MgO2 (Pa-3), -0.5% biaxial strain in the (110) plane by PBE => calculated electronic band gap 3.67 eV; vs observed: MgO2 (Pa-3): optical gap 4.41 eV (nanostructure, UV-Vis absorption)
BaCdBiF (P4/nmm) by r2SCAN => ΔHf -1.94 eV per atom
BaSr2Zr3O9 (barium strontium zirconium oxide) (P4/mmm) by PBEsol => ρ 5.656 g/cc, average nearest-neighbor distance ⟨dNN⟩ 2.239 Å, a-axis lattice constant 4.150 Å, unit cell dimension c 12.45 Å, average nearest-neighbor distance at the 6-coordinate Zr site 2.075 Å
FePtCo6 (P4/mmm) by MACE-MPA-0 (machine-learned potential) => ΔHf -0.01 eV per atom